DFT results

orthorhombic Ca3CdO4 [Pmmm], -1% biaxial strain in the (001) plane / r²SCAN / calculated smallest direct gap: 3.339 eV
rhombohedral HfSn3S5Se3 [R3m] / r²SCAN / mean electron effective mass: 0.40 m_e
monoclinic RuSe2 [C2/m] / rVV10 / volume: 21.0 Å³/atom; vs expt.: RuSe2 (Pa-3): volume 17.42 Å³/atom (diffraction)
TaMoSi [Fmmm] / GGA-PBEsol / phonon-limited resistivity at 300 K: 53.4 μΩ cm